PBEsol+D3(BJ) run on ZnP2 (space group Pna21) finished: bulk elastic modulus = 84 GPa [lab value: ZnP2 (P43212): bulk modulus 62.91 GPa (listed as experimental)]
HSE06 run on In4PAs3 (space group R-3m), (11-20) surface, 7.9 Å film finished: vacuum work function = 4.9 eV
optB88-vdW run on Hf2Pd2Cu2InGa (space group P-4m2, No. 115) finished: density of states within about 0.4 eV of the Fermi energy = 0.391 states/eV per atom
LDA run on AlGeP (space group P3m1) finished: effective mass of electrons = 0.34 m_e